DFT-LDA run on Zr2V2B3 (C2/m), keeping the Zr2V2C3 lattice finished: density of electronic states g(E) within roughly 0.2 eV on either side of the Fermi level = 0.820 states/eV per atom
DFT (r2SCAN) run on HfWZr2C4 (R-3m) finished: formation energy per atom = -0.83 eV/atom
MS-PBEl run on FePdMn2N (P4/mmm) (remark: doubtful) finished: formation energy per atom = -0.29 eV/atom
DFT (r2SCAN) run on Hf10Al6N (P-31m) finished: calculated energy gap = 0.00 eV
MACE-MPA-0+D3(BJ) (machine-learned potential) run on bismuth oxide (Bi2O3) (P-42_1c), uniaxially strained by +0.5% along [110] finished: mean atomic volume = 17.4 Å³ per atom; vs lab value: unstrained Bi2O3 (P-421c): volume = 16.88 Å³/atom (diffraction)
rev-vdW-DF2 run on KOsOBr4 (C2/m), uniaxially strained by -0.8% along [001] finished: mean atomic volume = 25.0 Å³ per atom
hybrid DFT (HSE06) run on CsK2InBr4 (I4/mmm), at 1 GPa finished: calculated smallest valence-to-conduction band gap at the same k-point = 3.265 eV, direction-averaged hole mass m_h (harmonic mean) = 0.438 m_0
SevenNet-l3i5 (machine-learned potential) run on SrCaIrGaO6 (Cm), uniaxially strained by -1% along [001] finished: strain energy = 0.698 meV/atom, applied uniaxial stress (σ > 0 for tension) = -1.849 GPa
SevenNet-0 (machine-learned potential) run on Ru5Ni (Cmmm) finished: formation energy per atom = 0.08 eV/atom
DFT (PBEsol) run on rhombohedral UCdO4, biaxial ε_∥ = +3%, (0001) plane (remark: doubtful) finished: average electron effective mass = 3.98 m_0
hybrid DFT (HSE06) run on Fe3Ir8 (C2/m) finished: net magnetic moment μ = 0.97 μB/atom
WC run on PtZn7 (Fm-3m), biaxial ε_∥ = +1%, (110) plane (remark: doubtful: the k-mesh, or the interpolation on it, may be too coarse) finished: strain energy = 1.237 meV/atom, average of the two in-plane principal stresses (tension taken as positive) = 1.593 GPa
hybrid DFT (HSE06) run on Mg2InSbO6 (R3), uniaxially strained by +1% along [0001] finished: calculated smallest valence-to-conduction band gap at the same k-point = 4.145 eV, median optical excitation energy = 11.33 eV, strain energy = 0.737 meV/atom, applied uniaxial stress (σ > 0 for tension) = 2.283 GPa
vdW-DF-cx run on PtPd3Co4 (I4/mmm) finished: density of electronic states g(E) within roughly 0.2 eV on either side of the Fermi level = 1.199 states/eV per atom, spin polarization near the Fermi level = -76.08 %, maximum local spin moment = 1.816 μ_B
PET-OMat-S (machine-learned potential) run on Pd5Cu (Cmmm) finished: formation energy per atom = -0.05 eV/atom
DFT (PBEsol) run on PtCu (C2/m) finished: mean atomic volume = 13.4 Å³ per atom